{"formula": "LaIrSbO6", "sg": "No. 149", "xc": "optB88-vdW", "net spin moment [μ_B/atom]": 0.11}
{"formula": "TiSiO4", "sg": "No. 47", "case": "biaxial ε∥ = -1%, (001) plane", "xc": "DFT-PBEsol", "calculated lowest direct bandgap [eV]": 1.224}
{"formula": "FeCu7", "sg": "No. 225", "xc": "MACE-MPA-0 (machine-learned potential)", "remark": "not the ground state", "modulus of rigidity (Hill average) [GPa]": 45.27, "VRH-averaged elastic modulus E [GPa]": 121.9, "second-order elastic constant C11 [GPa]": 158.7, "second-order elastic constant C12 [GPa]": 119.5, "second-order elastic constant C44 [GPa]": 78.51, "Hill-averaged Poisson ratio": 0.347}
{"formula": "RhPd5", "sg": "No. 65", "xc": "DFT-r2SCAN", "Debye characteristic temperature from elastic data [K]": 293.2}
{"formula": "Cu2ZnGeS4", "sg": "No. 40", "xc": "DFT (LDA)", "remark": "doubtful: it includes the strain energy of another functional's geometry", "formation energy per atom [eV/atom]": -0.44}
{"formula": "Ti3NbCN3", "sg": "Amm2", "xc": "DFT-r2SCAN", "Debye characteristic temperature from elastic data [K]": 868.9}
{"formula": "ZrIrAs", "sg": "P42/mmc", "xc": "PET-OMat-S (machine-learned potential)", "total energy with respect to the F-43m-ordered phase [meV per atom]": 302.8}
{"formula": "LiCuPb2Cl6", "sg": "R3", "xc": "DD-r²SCANH", "calculated VBM–CBM gap [eV]": 4.63}
{"formula": "Ti2SiGeO8", "sg": "No. 119", "case": "fixed Hf2SiGeO8 cell", "xc": "DFT-r2SCAN", "calculated lowest direct bandgap [eV]": 2.662}
{"formula": "K2CdCl2Br2", "sg": "No. 139", "xc": "LDA+U", "average volume per atom [Å³/atom]": 29.2}
{"formula": "Al3B3P4As2", "sg": "P3m1", "xc": "TASK", "calculated VBM–CBM gap [eV]": 1.06}
{"formula": "YAl3B2N6", "sg": "P3m1", "case": "at 10 GPa", "xc": "HSE06@PBE", "calculated lowest direct bandgap [eV]": 3.364}
{"formula": "CH3F2NOS", "sg": "No. 2", "case": "1 GPa", "xc": "r²SCAN+D3(BJ)", "calculated VBM–CBM gap [eV]": 5.69}
{"formula": "MoAl5", "sg": "No. 182", "xc": "OFR2", "remark": "doubtful: it includes the strain energy of another functional's geometry", "total energy with respect to the P321 structure [meV per atom]": -3.34}
{"formula": "LuScNb2Si2", "sg": "Ima2", "xc": "DFT-r2SCAN", "density ρ [g cm⁻³]": 6.698, "avg. NN distance rNN [Å]": 2.761, "lattice parameter a [Å]": 7.508, "unit cell dimension b [Å]": 8.192, "length of lattice vector c [Å]": 14.89}
{"formula": "CoCuInSb", "sg": "P2/m", "case": "+1.6% uniaxial strain along [010]", "xc": "DFT-r2SCAN", "average volume per atom [Å³/atom]": 17.7}
{"formula": "MnFe2PdPt2", "sg": "No. 99", "xc": "MACE-MPA-0 (machine-learned potential)", "remark": "not the ground state", "modulus of rigidity (Hill average) [GPa]": 72.22, "VRH-averaged elastic modulus E [GPa]": 191.1, "second-order elastic constant C11 [GPa]": 282.7, "second-order elastic constant C12 [GPa]": 97.68, "second-order elastic constant C13 [GPa]": 158.6, "second-order elastic constant C33 [GPa]": 225.8}
{"formula": "BeTiIrGa", "sg": "No. 216", "xc": "r²SCAN0", "calculated VBM–CBM gap [eV]": 1.90}
{"formula": "Hf4Rh4Sb3As", "sg": "P-43m", "case": "on the lattice of Ti4Rh4Sb3As", "xc": "DFT-HSE06", "calculated VBM–CBM gap [eV]": 1.70}
{"formula": "Zr12Cu3Ni", "sg": "I4/mmm", "xc": "MACE-MPA-0 (machine-learned potential)", "formation energy per atom [eV/atom]": -0.12}
{"formula": "WNb2Ge2Si4", "sg": "No. 12", "case": "+2% uniaxial strain parallel to [001]", "xc": "DFT-r2SCAN", "lattice parameter a [Å]": 12.89, "unit cell dimension b [Å]": 3.276, "length of lattice vector c [Å]": 8.311, "density ρ [g cm⁻³]": 7.754, "avg. NN distance rNN [Å]": 2.659, "min. W–1NN distance [Å]": 2.660}
{"formula": "In2AlAs2Sb", "sg": "No. 164", "case": "biaxial ε∥ = -1.5%, (0001) plane", "xc": "DFT-r2SCAN", "average DOS within approximately ±0.2 eV of the Fermi level [states/eV per atom]": 0.397, "energy relative to the unstrained structure [meV per atom]": 3.717, "mean in-plane stress σ∥ (positive = tensile) [GPa]": -1.764}
{"formula": "ScSe3", "sg": "No. 63", "xc": "r²SCAN+D3(BJ)", "lattice parameter a [Å]": 3.785, "unit cell dimension b [Å]": 23.39, "length of lattice vector c [Å]": 3.786, "density ρ [g cm⁻³]": 5.586, "avg. NN distance rNN [Å]": 2.737, "min. Sc–1NN distance [Å]": 2.797}
{"formula": "CoIrSi", "sg": "No. 194", "xc": "MACE-MPA-0 (machine-learned potential)", "average volume per atom [Å³/atom]": 12.2}
{"formula": "SiSn", "sg": "P4122", "xc": "SG4", "formation energy per atom [eV/atom]": 0.15}
{"formula": "VPt2Al4", "sg": "R-3m", "case": "+3% uniaxial strain along [1-100]", "xc": "DFT-r2SCAN", "remark": "not the ground state", "net spin moment [μ_B/atom]": 0.00}
{"formula": "Ru6CoNi3", "sg": "No. 99", "xc": "DFT-PBEsol", "average DOS within approximately ±0.2 eV of the Fermi level [states/eV per atom]": 1.363, "spin polarization near the Fermi level [%]": -5.27, "largest local spin magnetic moment μ_spin [Bohr magnetons]": 0.776}
{"formula": "VReFe4", "sg": "F-43m", "case": "+2% biaxial strain in the (001) plane", "xc": "vdW-DF2", "net spin moment [μ_B/atom]": 0.86}
{"formula": "C7H9NO2S", "sg": "P1", "xc": "DFT (LDA)", "calculated lowest direct bandgap [eV]": 3.992}
{"formula": "chalcopyrite MgSiAs2", "case": "strained +1.5% in shear between [100] and [001]", "xc": "DFT-r2SCAN", "calculated lowest direct bandgap [eV]": 1.507, "experiment": "unstrained MgSiAs2 (I-42d): band gap 1.83 eV"}
{"formula": "K9NTe3", "sg": "No. 221", "xc": "PET-MAD-S 1.6 (machine-learned potential)", "formation energy per atom [eV/atom]": -0.76}
{"formula": "Mn2FePtNi2", "sg": "P4mm", "xc": "mBEEF", "average DOS within approximately ±0.2 eV of the Fermi level [states/eV per atom]": 0.481, "spin polarization near the Fermi level [%]": -38.20, "largest local spin magnetic moment μ_spin [Bohr magnetons]": 3.853}